Relaxed structures from a DFT study of Ga on Ta's site in LiTaO3 (R3c)

They can include metastable forms and reference structures, such as a clean host or a free molecule. Learned potentials proposed many of the starting structures, and made any amorphous part.

A periodic cell (GaLi38O114Ta37, charge +2), relaxed in r2SCAN with forces of up to 0.11 eV/Å left:
190
Lattice="7.706 10.3812 4.6005 12.8434 -1.483 -4.6005 -5.1374 11.8642 -4.6005" pbc="T T T"
O 8.633 11.923 -7.616
O 8.397 8.912 -7.485
O 6.063 10.486 -7.492
Li 5.04 8.882 -7.008
Li 7.698 13.48 -6.956
Li 10.294 8.847 -6.936
Ga 7.792 10.528 -6.851
Ta 10.247 5.935 -6.185
Ta 2.568 10.374 -6.194
Ta 10.303 14.82 -6.191
O 11.677 9.142 -5.267
O 6.778 14.465 -5.281
O 12.169 3.017 -5.202
O 9.278 4.601 -5.209
O 6.808 5.725 -5.221
O 11.907 5.747 -5.208
O 4.614 7.548 -5.236
O 9.599 7.472 -5.215
O 1.584 9.064 -5.191
O 4.278 10.141 -5.242
O -0.915 10.182 -5.22
O 9.024 10.278 -5.155
O 1.933 11.898 -5.218
O 12.165 11.955 -5.221
O 4.12 13.463 -5.205
O 9.268 13.521 -5.212
O 11.925 14.659 -5.205
O 9.626 16.368 -5.231
O 11.824 17.951 -5.21
O 7.137 11.598 -5.144
Li 10.25 2.916 -4.604
Li 2.497 7.367 -4.607
Li 12.822 7.448 -4.585
O 7.666 10.374 -4.556
Li 0.012 11.86 -4.612
Li 12.852 16.338 -4.578
Li 5.115 11.818 -4.534
Li 10.244 11.922 -4.507
Li 7.801 7.244 -4.409
Ta 10.277 -0.038 -3.893
Ta 7.698 4.425 -3.894
Ta 12.797 4.465 -3.887
Ta -0.006 8.908 -3.866
Ta -2.549 13.396 -3.944
Ta 2.546 13.356 -3.877
Ta 12.843 13.362 -3.873
Ta 10.227 17.764 -3.865
Ta 15.42 17.825 -3.891
Ta 10.285 8.843 -3.841
Ta 4.932 8.907 -3.784
Ta 7.75 13.442 -3.83
O 6.159 7.65 -3.012
O 6.067 13.117 -2.953
O -1.901 14.932 -2.957
O 8.625 -0.218 -2.924
O 5.778 1.541 -2.931
O 10.91 1.504 -2.935
O 8.706 3.095 -2.925
O 3.58 3.154 -2.936
O 13.823 3.19 -2.868
O 6.057 4.254 -2.929
O 3.199 6.034 -2.938
O 8.329 5.971 -2.927
O 13.462 5.964 -2.88
O 0.977 7.573 -2.899
O 11.256 7.558 -2.912
O -1.653 8.688 -2.911
O 8.613 8.673 -2.928
O 13.722 8.687 -2.935
O 3.374 8.76 -2.861
O 0.592 10.448 -2.902
O 5.724 10.423 -2.932
O 10.875 10.434 -2.947
O 16.027 10.429 -2.933
O 3.537 12.029 -2.906
O 13.836 12.034 -2.928
O -1.645 12.058 -2.912
O 8.721 12.076 -2.904
O 0.876 13.149 -2.933
O 16.325 13.136 -2.922
O 11.202 13.158 -2.903
O 3.194 14.873 -2.918
O 8.388 14.884 -2.863
O 13.496 14.903 -2.914
O 0.997 16.492 -2.936
O 6.11 16.463 -2.884
O 11.275 16.498 -2.89
O 16.409 16.479 -2.924
O 3.482 17.584 -2.941
O 8.621 17.627 -2.865
O 13.769 17.622 -2.926
O 10.887 19.325 -2.932
O 11.214 4.237 -2.843
Li 7.685 10.403 -2.381
Li 7.668 1.443 -2.275
Li -0.046 5.938 -2.314
Li 15.399 5.919 -2.262
Li 5.132 5.953 -2.282
Li 12.824 10.401 -2.27
Li 5.119 14.826 -2.258
Li 15.419 14.82 -2.295
Li 0.016 14.869 -2.273
Li 7.699 19.303 -2.259
Li 10.252 5.911 -2.218
Li 2.473 10.454 -2.193
Li 10.303 14.855 -2.215
Ta 10.21 2.911 -1.594
Ta -0.006 2.995 -1.59
Ta 5.141 2.993 -1.594
Ta 7.695 7.42 -1.57
Ta 12.864 7.439 -1.558
Ta 17.947 7.39 -1.583
Ta -0.052 11.921 -1.6
Ta 5.112 11.882 -1.583
Ta 10.269 11.873 -1.571
Ta 15.409 11.856 -1.583
Ta 2.565 16.333 -1.578
Ta 12.878 16.323 -1.594
Ta 7.675 16.351 -1.579
Ta 5.154 20.765 -1.592
Ta 2.505 7.372 -1.527
Li 12.818 4.415 -0.775
O 1.673 2.808 -0.687
O 6.663 6.1 -0.663
O 1.933 0.07 -0.65
O 4.15 1.65 -0.646
O 6.787 2.762 -0.63
O 4.479 4.51 -0.631
O 9.65 4.455 -0.608
O 1.551 6.048 -0.595
O 11.822 6.098 -0.639
O 4.19 7.227 -0.636
O 9.329 7.192 -0.624
O 14.487 7.22 -0.609
O 1.88 8.928 -0.596
O 7.029 8.943 -0.623
O 12.181 8.948 -0.615
O 17.323 8.934 -0.627
O 9.268 10.54 -0.622
O 14.401 10.531 -0.627
O 4.098 10.558 -0.62
O 19.54 10.55 -0.643
O 1.573 11.639 -0.621
O 17.049 11.639 -0.63
O 6.765 11.668 -0.632
O 11.925 11.653 -0.631
O 4.479 13.408 -0.634
O 9.644 13.403 -0.599
O 14.759 13.393 -0.624
O 1.548 15.004 -0.63
O 6.688 15.005 -0.62
O 11.838 15.054 -0.613
O 4.202 16.118 -0.616
O 9.332 16.113 -0.614
O 1.923 17.86 -0.626
O 7.045 17.864 -0.604
O 4.138 19.456 -0.62
O 1.639 20.551 -0.645
Li 2.581 4.452 0.043
Li 7.698 4.46 0.05
Li 5.109 8.895 0.048
Li 10.274 8.894 0.041
Li 2.546 13.359 0.033
Li 7.687 13.377 0.022
Li 12.821 13.357 0.024
Li 5.122 17.808 0.036
Li 15.418 8.891 0.052
Ta 5.122 5.938 0.714
Ta 10.288 5.908 0.728
Ta 2.548 10.38 0.72
Ta 7.685 10.388 0.674
Ta 12.848 10.392 0.717
Ta 5.129 14.842 0.718
Ta 10.261 14.854 0.723
O 3.48 5.748 1.678
O 5.767 7.477 1.655
O 10.904 7.465 1.668
O 3.553 9.061 1.675
O 8.681 9.099 1.715
O 13.849 9.068 1.7
O 6.077 10.184 1.713
O 11.198 10.174 1.668
O 8.32 11.894 1.704
O 6.138 13.522 1.668
O 8.611 14.647 1.672
O 5.766 16.369 1.689
Li 7.694 7.42 2.319
Li 5.13 11.872 2.323
Li 10.271 11.879 2.279
Li 7.702 10.382 3.672

A periodic cell (GaLi16O48Ta15, charge +4), relaxed in r2SCAN with forces of up to 0.23 eV/Å left:
80
Lattice="5.1374 -8.8982 0 -5.1374 -8.8982 0 -5.1374 -2.9661 -9.201" pbc="T T T"
Li -5.144 -11.91 -9.153
Li -2.57 -7.407 -9.162
Li -2.596 -16.328 -9.137
Ta -5.156 -14.859 -8.522
Ta -7.712 -10.377 -8.497
Ta -2.605 -10.394 -8.5
Ta -5.131 -5.929 -8.452
O -4.246 -19.25 -7.597
O -6.747 -15.127 -7.456
O -4.611 -13.336 -7.459
O -1.75 -11.808 -7.491
O -4.264 -10.628 -7.521
O -1.918 -8.948 -7.455
O -7.071 -8.821 -7.513
O -4.13 -7.283 -7.488
O -4.124 -16.078 -7.437
O -1.615 -14.997 -7.439
O -6.803 -11.689 -7.446
O -4.409 -4.48 -7.409
Ga -0.006 -11.784 -7.052
Li -5.126 -17.663 -6.952
Li -7.631 -13.442 -6.955
Li -2.726 -13.405 -6.948
Li -5.164 -8.926 -6.933
Ta -2.512 -16.331 -6.19
Ta -5.177 -11.83 -6.198
Ta -2.634 -7.488 -6.194
Li -5.15 -14.819 -5.604
O -3.597 -17.633 -5.17
O -3.135 -14.725 -5.221
O -6.263 -13.167 -5.232
O -3.534 -12.133 -5.187
O -0.55 -10.913 -5.229
O -5.821 -10.333 -5.201
O -3.555 -8.815 -5.185
O -0.902 -7.706 -5.234
O -6.041 -7.628 -5.183
O -3.19 -5.945 -5.163
O 1.352 -12.007 -5.133
Li -2.503 -19.166 -4.468
Li -2.616 -10.475 -4.486
O 0.287 -11.609 -4.421
Li -5.052 -6.094 -4.396
Ta -5.135 -8.938 -3.908
Ta -2.845 -13.39 -3.759
Ta 0.055 -8.623 -3.797
Ta -2.472 -4.635 -3.799
O -1.567 -14.591 -2.985
O 0.916 -13.609 -2.961
O -1.975 -11.844 -2.97
O -1.584 -9.15 -2.962
O -2.016 -2.95 -2.951
O -1.606 -18.052 -2.858
O 0.995 -10.16 -2.921
O -4.545 -7.419 -2.864
O -4.367 -13.471 -2.761
O -4.151 -10.212 -2.848
O 0.744 -7.267 -2.802
O -1.584 -5.886 -2.788
Li -2.457 -16.313 -2.264
Li -0.059 -11.931 -2.229
Li -2.626 -7.504 -2.237
Li -0.063 -2.885 -2.21
Ta 0.001 -14.815 -1.578
Ta -2.544 -10.411 -1.587
Ta 2.554 -10.442 -1.564
Ta -0.043 -5.918 -1.421
Li -5.137 -8.893 -0.999
O -1.062 -16.15 -0.657
O -3.18 -8.847 -0.65
O -0.678 -13.3 -0.621
O 1.56 -11.756 -0.603
O -3.562 -11.685 -0.561
O -0.906 -10.61 -0.622
O 1.894 -8.903 -0.614
O -3.492 -6.121 -0.644
O -0.921 -1.716 -0.61
O -0.981 -7.299 -0.547
O 1.628 -6.112 -0.537
O -0.692 -4.404 -0.504

A periodic cell (GaLi38O114Ta37, charge +4), relaxed in r2SCAN with forces of up to 0.16 eV/Å left:
190
Lattice="7.706 10.3812 4.6005 12.8434 -1.483 -4.6005 -5.1374 11.8642 -4.6005" pbc="T T T"
O 8.639 11.926 -7.618
O 8.429 8.863 -7.458
O 5.945 10.449 -7.539
Ga 7.706 10.478 -7.211
Li 5.003 8.84 -6.989
Li 10.325 8.839 -6.973
Li 7.7 13.474 -6.974
Ta 10.26 5.925 -6.182
Ta 2.572 10.36 -6.174
Ta 10.296 14.817 -6.199
O 7.155 11.31 -5.326
O 6.792 14.504 -5.262
O 12.174 3.005 -5.188
O 9.278 4.607 -5.196
O 6.808 5.72 -5.201
O 11.91 5.743 -5.19
O 4.612 7.545 -5.222
O 9.605 7.48 -5.2
O 1.576 9.059 -5.174
O 11.698 9.122 -5.232
O 4.271 10.132 -5.227
O -0.918 10.181 -5.193
O 9.094 10.261 -5.176
O 1.935 11.891 -5.203
O 12.185 11.948 -5.207
O 4.129 13.459 -5.188
O 9.23 13.467 -5.21
O 11.904 14.635 -5.185
O 9.621 16.34 -5.204
O 11.823 17.945 -5.189
Li 10.258 2.957 -4.615
Li 2.499 7.365 -4.588
Li 12.857 7.431 -4.585
Li 0.02 11.851 -4.596
Li 12.825 16.325 -4.57
O 7.976 10.606 -4.511
Li 5.041 11.814 -4.47
Li 7.808 7.224 -4.396
Li 10.375 12.028 -4.449
Ta 10.196 0.02 -3.937
Ta 7.695 4.421 -3.887
Ta 12.801 4.459 -3.886
Ta 2.537 13.345 -3.87
Ta -2.52 13.382 -3.945
Ta 12.863 13.373 -3.869
Ta 15.404 17.764 -3.908
Ta 10.321 8.77 -3.813
Ta 0.008 8.913 -3.837
Ta 4.931 8.893 -3.764
Ta 7.759 13.571 -3.817
Ta 10.22 17.748 -3.841
O 6.16 7.638 -3.002
O 5.779 10.416 -2.967
O 10.84 10.436 -2.973
O 6.095 13.098 -2.989
O 8.59 -0.212 -2.926
O 5.771 1.532 -2.926
O 10.918 1.469 -2.897
O 3.581 3.145 -2.928
O 8.711 3.084 -2.917
O 13.821 3.178 -2.851
O 6.061 4.243 -2.914
O 3.201 6.021 -2.923
O 8.335 5.963 -2.914
O 11.263 7.507 -2.877
O 0.983 7.567 -2.883
O -1.647 8.681 -2.89
O 8.612 8.678 -2.939
O 13.726 8.668 -2.924
O 0.604 10.445 -2.877
O 16.03 10.423 -2.923
O -1.633 12.045 -2.895
O 3.564 12.017 -2.916
O 13.828 12.02 -2.912
O 8.682 12.069 -2.934
O 0.885 13.138 -2.913
O 11.196 13.136 -2.915
O 16.323 13.121 -2.927
O -1.904 14.91 -2.936
O 3.197 14.861 -2.901
O 13.5 14.898 -2.897
O 6.121 16.446 -2.865
O 1.001 16.48 -2.922
O 11.282 16.491 -2.874
O 16.415 16.467 -2.913
O 3.489 17.572 -2.928
O 13.773 17.611 -2.906
O 10.871 19.317 -2.914
O 11.219 4.216 -2.837
O 13.466 5.938 -2.846
O 3.379 8.756 -2.833
O 8.44 14.917 -2.82
O 8.618 17.626 -2.833
Li 7.647 1.442 -2.258
Li -0.032 5.92 -2.311
Li 5.134 5.945 -2.269
Li 15.41 5.917 -2.255
Li 12.838 10.377 -2.266
Li 15.43 14.811 -2.28
Li 0.019 14.854 -2.264
Li 10.25 5.875 -2.187
Li 7.663 10.349 -2.199
Li 2.485 10.45 -2.177
Li 5.121 14.811 -2.242
Li 10.354 14.846 -2.179
Li 7.697 19.307 -2.238
Ta 10.195 2.909 -1.589
Ta -0.003 2.977 -1.567
Ta 5.143 2.988 -1.589
Ta 7.707 7.402 -1.562
Ta 17.946 7.379 -1.562
Ta -0.044 11.909 -1.575
Ta 5.122 11.864 -1.584
Ta 10.29 11.853 -1.561
Ta 15.377 11.854 -1.597
Ta 2.584 16.313 -1.583
Ta 12.878 16.319 -1.571
Ta 5.158 20.757 -1.57
Ta 2.51 7.364 -1.51
Ta 12.883 7.427 -1.531
Ta 7.66 16.383 -1.533
Li 12.82 4.442 -0.892
O 1.682 2.796 -0.68
O 1.914 0.054 -0.625
O 4.152 1.633 -0.64
O 6.789 2.747 -0.622
O 4.485 4.497 -0.614
O 9.655 4.452 -0.6
O 1.553 6.038 -0.58
O 6.667 6.1 -0.642
O 11.831 6.094 -0.612
O 4.191 7.21 -0.613
O 9.334 7.185 -0.61
O 14.499 7.207 -0.59
O 1.888 8.918 -0.578
O 7.038 8.943 -0.633
O 12.184 8.948 -0.614
O 17.301 8.943 -0.642
O 9.269 10.523 -0.634
O 14.397 10.531 -0.615
O 19.543 10.53 -0.619
O 4.114 10.551 -0.617
O 1.588 11.632 -0.607
O 11.922 11.645 -0.634
O 6.783 11.652 -0.641
O 17.047 11.664 -0.633
O 4.509 13.397 -0.645
O 9.64 13.383 -0.608
O 14.762 13.392 -0.62
O 1.551 15.003 -0.616
O 6.692 14.999 -0.608
O 11.832 15.041 -0.607
O 4.204 16.11 -0.6
O 9.324 16.107 -0.587
O 1.916 17.851 -0.619
O 7.026 17.875 -0.572
O 4.137 19.445 -0.606
O 1.641 20.568 -0.608
Li 2.581 4.438 0.032
Li 2.566 13.347 0.019
Li 7.686 13.365 0.043
Li 12.822 13.351 0.04
Li 7.701 4.454 0.05
Li 5.116 8.883 0.064
Li 10.278 8.881 0.061
Li 15.409 8.873 0.061
Li 5.119 17.806 0.058
Ta 5.131 5.927 0.728
Ta 10.303 5.897 0.745
Ta 2.553 10.372 0.732
Ta 7.69 10.375 0.68
Ta 12.851 10.37 0.744
Ta 5.137 14.828 0.732
Ta 10.259 14.851 0.741
O 3.48 5.722 1.704
O 5.765 7.465 1.682
O 10.905 7.455 1.69
O 3.565 9.055 1.687
O 8.68 9.094 1.73
O 13.837 9.055 1.718
O 6.094 10.17 1.728
O 11.191 10.166 1.678
O 8.319 11.872 1.722
O 6.14 13.509 1.682
O 8.611 14.624 1.682
O 5.769 16.359 1.71
Li 7.702 7.41 2.301
Li 5.135 11.856 2.297
Li 10.269 11.873 2.287
Li 7.696 10.374 3.506

A periodic cell (GaLi16O48Ta15, charge +4), relaxed in r2SCAN with forces of up to 0.21 eV/Å left:
80
Lattice="5.1374 -8.8982 0 -5.1374 -8.8982 0 -5.1374 -2.9661 -9.201" pbc="T T T"
Li -2.7 -16.359 -9.151
Li -7.656 -16.242 -9.189
Li -5.167 -11.905 -9.089
Ta -5.234 -6.165 -8.658
Ta -5.127 -14.814 -8.506
Ta -2.605 -10.414 -8.522
Ta -7.712 -10.339 -8.426
O -1.585 -11.792 -7.562
O -4.225 -19.233 -7.505
O -4.033 -16.037 -7.505
O -6.753 -15.138 -7.525
O -4.583 -13.277 -7.479
O -4.212 -10.601 -7.484
O -1.851 -8.954 -7.452
O -7.039 -8.791 -7.495
O -4.125 -7.288 -7.513
O -1.546 -14.943 -7.434
O -6.743 -11.648 -7.428
O -4.274 -4.534 -7.431
Li -7.369 -13.411 -6.968
Li -2.658 -13.362 -6.972
Li -5.045 -17.515 -6.948
Li -5.158 -8.916 -6.813
Ga -0.301 -11.15 -6.47
Ta -2.573 -7.551 -6.25
Ta -2.501 -16.267 -6.156
Ta -5.131 -11.812 -6.152
O -4.624 -4.702 -6.139
O 0.782 -12.439 -5.443
O -3.605 -17.511 -5.187
O -3.076 -14.657 -5.201
O -6.267 -13.138 -5.226
O -3.475 -12.095 -5.175
O -5.791 -10.318 -5.176
O -3.576 -8.777 -5.201
O -6.027 -7.619 -5.167
O -0.958 -7.568 -5.171
O -3.181 -5.93 -5.2
O -0.808 -10.227 -5.045
Li -5.112 -14.817 -4.917
Li -2.631 -10.413 -4.454
Li -2.501 -19.041 -4.448
Li -5.086 -6.111 -4.343
Ta -0.049 -8.886 -3.852
Ta -5.107 -8.906 -3.848
Ta -2.487 -4.575 -3.756
Ta -2.777 -13.325 -3.719
O -1.548 -14.591 -2.966
O 0.92 -13.576 -2.958
O -1.983 -2.929 -2.975
O -1.627 -18.032 -2.889
O -1.945 -11.808 -2.906
O -4.106 -10.215 -2.875
O 1.023 -10.202 -2.946
O -4.504 -7.362 -2.891
O 0.697 -7.326 -2.874
O -4.343 -13.486 -2.784
O -1.63 -9.036 -2.786
O -1.588 -5.851 -2.822
Li -2.464 -16.319 -2.379
Li -0.016 -11.873 -2.372
Li -5.209 -11.75 -2.344
Li -2.654 -7.441 -2.157
Ta -0.005 -14.811 -1.557
Ta 2.536 -10.391 -1.583
Ta -2.566 -10.343 -1.528
Ta 0.03 -6.103 -1.533
O -1.06 -16.142 -0.658
O -0.635 -13.296 -0.604
O -3.595 -11.682 -0.55
O 1.561 -11.716 -0.63
O -0.931 -10.573 -0.573
O 1.899 -8.871 -0.591
O -3.491 -6.153 -0.626
O -0.774 -4.511 -0.597
O -0.925 -1.748 -0.627
O -3.244 -8.862 -0.515
O -0.994 -7.309 -0.543
O 1.638 -6.088 -0.525
Li -5.2 -8.892 -0.203

A periodic cell (GaLi16O48Ta15, charge +3, atomic moments summing to 0.9 μB), relaxed in r2SCAN with forces of up to 0.17 eV/Å left:
80
Lattice="5.1374 -8.8982 0 -5.1374 -8.8982 0 -5.1374 -2.9661 -9.201" pbc="T T T"
Li -2.696 -16.352 -9.155
Li -7.667 -16.269 -9.131
Li -5.141 -11.906 -9.106
Ta -5.227 -6.188 -8.655
Ta -5.137 -14.813 -8.5
Ta -2.588 -10.384 -8.498
Ta -7.711 -10.345 -8.431
O -1.564 -11.766 -7.553
O -4.224 -19.216 -7.511
O -4.047 -16.043 -7.499
O -6.759 -15.105 -7.514
O -1.565 -14.966 -7.46
O -4.561 -13.273 -7.493
O -4.209 -10.601 -7.486
O -1.876 -8.917 -7.469
O -7.03 -8.801 -7.503
O -4.12 -7.288 -7.518
O -4.318 -4.539 -7.461
O -6.748 -11.657 -7.427
Li -2.635 -13.359 -7.005
Li -5.085 -17.5 -6.909
Li -7.45 -13.4 -6.911
Li -5.134 -8.908 -6.816
Ga -0.27 -11.143 -6.446
Ta -2.507 -16.288 -6.155
Ta -5.133 -11.824 -6.16
Ta -2.571 -7.479 -6.186
O -4.787 -4.612 -6.19
O 0.86 -12.415 -5.472
O -3.581 -17.546 -5.189
O -3.072 -14.671 -5.201
O -6.237 -13.146 -5.221
O -3.467 -12.101 -5.182
O -5.778 -10.322 -5.182
O -3.566 -8.764 -5.193
O -6.02 -7.617 -5.179
O -0.913 -7.574 -5.203
O -3.163 -5.924 -5.176
O -0.829 -10.22 -5.047
Li -5.109 -14.828 -4.872
Li -2.638 -10.41 -4.47
Li -2.493 -19.066 -4.423
Li -5.052 -6.101 -4.385
Ta -5.109 -8.903 -3.852
Ta -0.066 -8.897 -3.871
Ta -2.514 -4.597 -3.785
Ta -2.777 -13.328 -3.723
O -1.552 -14.596 -2.967
O -2.017 -2.921 -3.01
O -1.627 -18.031 -2.897
O 0.906 -13.574 -2.949
O -1.944 -11.813 -2.908
O -4.112 -10.218 -2.879
O 1.013 -10.192 -2.936
O -4.505 -7.362 -2.895
O 0.695 -7.325 -2.894
O -4.345 -13.487 -2.796
O -1.637 -9.038 -2.787
O -1.59 -5.849 -2.829
Li -0.011 -11.862 -2.368
Li -5.24 -11.752 -2.362
Li -2.478 -16.325 -2.349
Li -2.649 -7.44 -2.167
Ta -0.008 -14.809 -1.559
Ta 2.529 -10.394 -1.584
Ta 0.027 -6.115 -1.55
Ta -2.572 -10.351 -1.527
O -1.052 -16.145 -0.658
O -0.644 -13.302 -0.593
O -3.589 -11.692 -0.552
O 1.553 -11.719 -0.631
O -0.93 -10.575 -0.581
O 1.921 -8.876 -0.586
O -0.996 -7.321 -0.55
O -3.49 -6.155 -0.632
O -0.774 -4.525 -0.608
O -0.925 -1.77 -0.646
O -3.251 -8.87 -0.514
O 1.637 -6.105 -0.55
Li -0.082 -17.81 -0.172

A periodic cell (GaLi16O48Ta15, charge +4), relaxed in HSE06 with forces of up to 0.32 eV/Å left:
80
Lattice="5.1374 -8.8982 0 -5.1374 -8.8982 0 -5.1374 -2.9661 -9.201" pbc="T T T"
Li -2.616 -16.315 -9.153
Li -5.134 -11.905 -9.176
Li -2.56 -7.394 -9.173
Ta -5.152 -14.847 -8.513
Ta -7.695 -10.362 -8.481
Ta -2.639 -10.382 -8.497
Ta -5.139 -5.952 -8.453
O -4.234 -19.248 -7.566
O -1.798 -11.813 -7.5
O -4.275 -10.633 -7.518
O -1.935 -8.951 -7.451
O -7.081 -8.821 -7.498
O -4.126 -7.265 -7.481
O -4.117 -16.057 -7.437
O -6.736 -15.135 -7.45
O -1.613 -15.003 -7.446
O -4.622 -13.336 -7.439
O -6.805 -11.681 -7.439
O -4.41 -4.496 -7.404
Ga -0.045 -11.804 -7.275
Li -5.124 -17.653 -6.992
Li -7.63 -13.451 -6.987
Li -2.733 -13.411 -6.964
Li -5.167 -8.926 -6.932
Ta -2.516 -16.317 -6.174
Ta -5.188 -11.836 -6.177
Ta -2.609 -7.485 -6.184
Li -5.151 -14.827 -5.62
O -0.495 -11.052 -5.258
O -3.606 -17.59 -5.167
O -3.117 -14.709 -5.22
O -6.256 -13.159 -5.209
O -3.555 -12.127 -5.164
O -5.826 -10.33 -5.195
O -3.564 -8.801 -5.183
O -0.91 -7.737 -5.22
O -6.046 -7.621 -5.177
O -3.156 -5.944 -5.157
O 1.36 -12.049 -5.131
O 0.339 -11.669 -4.513
Li -2.478 -19.053 -4.403
Li -2.689 -10.477 -4.437
Li -5.005 -6.114 -4.389
Ta -5.126 -8.929 -3.925
Ta 0.07 -8.625 -3.762
Ta -2.442 -4.652 -3.759
Ta -2.849 -13.388 -3.739
O -1.577 -14.575 -2.963
O 0.932 -13.634 -2.968
O -1.985 -11.841 -2.968
O 1.013 -10.165 -2.981
O -1.599 -18.068 -2.871
O -1.567 -9.155 -2.944
O -4.568 -7.423 -2.855
O -2.02 -2.98 -2.921
O -4.365 -13.476 -2.752
O -4.142 -10.181 -2.849
O 0.752 -7.272 -2.775
O -1.57 -5.914 -2.772
Li -2.439 -16.331 -2.266
Li -0.066 -11.935 -2.22
Li -2.637 -7.526 -2.239
Li -0.073 -2.869 -2.227
Ta -0.004 -14.816 -1.563
Ta -2.553 -10.41 -1.567
Ta 2.544 -10.414 -1.557
Ta -0.035 -5.918 -1.409
Li -5.134 -8.892 -1.107
O -1.056 -16.143 -0.642
O -0.658 -13.294 -0.613
O -3.575 -11.68 -0.576
O 1.539 -11.716 -0.598
O -0.926 -10.603 -0.598
O 1.898 -8.87 -0.641
O -3.179 -8.843 -0.64
O -3.503 -6.128 -0.635
O -0.942 -1.708 -0.608
O -0.975 -7.286 -0.525
O 1.621 -6.088 -0.519
O -0.701 -4.41 -0.503

A periodic cell (GaLi16O48Ta15, charge +3, net moment 1 μB), relaxed in HSE06 with forces of up to 0.19 eV/Å left:
80
Lattice="5.1374 -8.8982 0 -5.1374 -8.8982 0 -5.1374 -2.9661 -9.201" pbc="T T T"
Li -5.138 -11.906 -9.167
Li -2.589 -16.302 -9.149
Li -2.579 -7.406 -9.143
Ta -5.161 -14.847 -8.515
Ta -7.71 -10.368 -8.491
Ta -2.62 -10.399 -8.498
Ta -5.132 -5.91 -8.456
O -4.245 -19.235 -7.601
O -1.61 -15.007 -7.458
O -4.615 -13.319 -7.46
O -1.775 -11.815 -7.542
O -4.271 -10.617 -7.513
O -1.936 -8.939 -7.468
O -7.076 -8.817 -7.51
O -4.118 -7.252 -7.492
O -4.123 -16.05 -7.425
O -6.737 -15.113 -7.441
O -6.81 -11.676 -7.439
O -4.437 -4.459 -7.417
Ga -0.043 -11.755 -7.101
Li -2.726 -13.411 -6.982
Li -5.152 -8.9 -6.952
Li -5.127 -17.645 -6.944
Li -7.664 -13.443 -6.927
Ta -2.506 -16.324 -6.181
Ta -5.182 -11.829 -6.189
Ta -2.614 -7.491 -6.179
Li -5.152 -14.851 -5.595
O -0.524 -11.014 -5.253
O -3.58 -17.585 -5.17
O -3.108 -14.702 -5.232
O -6.249 -13.16 -5.226
O -3.551 -12.125 -5.176
O -5.829 -10.338 -5.187
O -3.569 -8.804 -5.185
O -0.907 -7.767 -5.244
O -6.038 -7.62 -5.18
O -3.155 -5.952 -5.157
O 1.377 -12.048 -5.089
O 0.218 -11.845 -4.518
Li -2.597 -10.475 -4.499
Li 2.595 -10.267 -4.46
Li -5.008 -6.115 -4.388
Ta -5.138 -8.939 -3.908
Ta 0.088 -8.685 -3.769
Ta -2.456 -4.619 -3.773
Ta -2.846 -13.381 -3.747
O -1.566 -14.572 -2.974
O -1.994 -11.838 -2.958
O -1.578 -9.161 -2.956
O -1.598 -18.046 -2.853
O 0.948 -13.642 -2.934
O 1.029 -10.147 -2.925
O -4.559 -7.423 -2.856
O -1.998 -2.973 -2.909
O -4.358 -13.479 -2.764
O -4.154 -10.19 -2.839
O 0.735 -7.292 -2.8
O -1.576 -5.889 -2.785
Li -2.466 -16.309 -2.259
Li -0.026 -11.894 -2.283
Li -2.625 -7.512 -2.263
Li -0.09 -2.882 -2.203
Ta 0.003 -14.812 -1.563
Ta -2.549 -10.41 -1.583
Ta 2.524 -10.399 -1.565
Ta -0.038 -5.924 -1.423
Li -5.147 -8.899 -1.04
O -1.062 -16.142 -0.658
O -3.175 -8.835 -0.654
O -0.665 -13.304 -0.596
O -3.562 -11.677 -0.571
O 1.55 -11.716 -0.588
O -0.922 -10.603 -0.606
O 1.891 -8.864 -0.624
O -3.494 -6.118 -0.635
O -0.932 -1.721 -0.62
O -0.977 -7.288 -0.531
O 1.624 -6.097 -0.539
O -0.68 -4.413 -0.51

A periodic cell (GaLi16O48Ta15, charge +2), relaxed in HSE06 with forces of up to 0.15 eV/Å left:
80
Lattice="5.1374 -8.8982 0 -5.1374 -8.8982 0 -5.1374 -2.9661 -9.201" pbc="T T T"
Li -5.124 -11.89 -9.177
Li -7.688 -7.409 -9.163
Li -2.599 -7.454 -9.145
Ta -5.161 -14.848 -8.52
Ta -7.726 -10.373 -8.497
Ta -2.548 -10.449 -8.461
Ta -5.121 -5.891 -8.46
O -4.237 -19.245 -7.588
O -1.606 -15.009 -7.48
O -4.599 -13.322 -7.464
O -4.236 -10.631 -7.508
O -1.94 -8.917 -7.494
O -7.064 -8.815 -7.526
O -4.115 -7.261 -7.505
O -4.441 -4.44 -7.458
O -4.125 -16.054 -7.426
O -6.731 -15.104 -7.436
O -1.651 -11.772 -7.438
O -6.798 -11.667 -7.447
Li -2.684 -13.394 -6.997
Li -5.137 -8.905 -6.985
Li -5.137 -17.655 -6.947
Li -2.539 -4.54 -6.915
Ga 0.08 -11.739 -6.804
Ta -2.497 -16.332 -6.19
Ta -5.173 -11.826 -6.197
Ta -2.628 -7.494 -6.187
Li -5.155 -14.865 -5.568
O -3.083 -14.69 -5.251
O -0.917 -7.783 -5.261
O -3.552 -17.562 -5.168
O -6.256 -13.155 -5.245
O -3.544 -12.117 -5.179
O -5.83 -10.344 -5.188
O -3.573 -8.803 -5.186
O -6.028 -7.619 -5.187
O -3.17 -5.952 -5.175
O 1.302 -12.001 -5.125
O -0.519 -10.677 -5.097
O -0.002 -11.875 -4.528
Li -2.548 -10.463 -4.547
Li 2.5 -10.372 -4.526
Li -5.013 -6.106 -4.4
Ta -5.158 -8.945 -3.891
Ta -2.824 -13.38 -3.767
Ta 0.055 -8.778 -3.813
Ta -2.5 -4.579 -3.813
O -1.571 -14.578 -2.967
O 0.925 -13.637 -2.94
O -2.02 -11.832 -2.942
O 1.038 -10.16 -2.894
O -1.602 -9.145 -2.926
O -4.557 -7.415 -2.869
O -1.99 -2.966 -2.919
O -1.608 -18.034 -2.842
O -4.339 -13.505 -2.793
O -4.166 -10.191 -2.834
O 0.684 -7.344 -2.831
O -1.6 -5.832 -2.811
Li -0.014 -11.874 -2.44
Li -2.613 -7.487 -2.274
Li -2.52 -16.311 -2.238
Li -0.089 -2.917 -2.192
Ta -0.001 -14.812 -1.569
Ta -2.552 -10.405 -1.58
Ta 2.529 -10.419 -1.571
Ta -0.024 -5.957 -1.456
Li -5.146 -8.912 -0.913
O -1.053 -16.15 -0.653
O -0.671 -13.318 -0.587
O -3.552 -11.689 -0.575
O 1.559 -11.731 -0.585
O -0.925 -10.596 -0.599
O 1.931 -8.9 -0.572
O -3.186 -8.836 -0.642
O -0.995 -7.293 -0.555
O 1.623 -6.161 -0.554
O -3.5 -6.117 -0.637
O -0.921 -1.743 -0.636
O -0.645 -4.428 -0.536
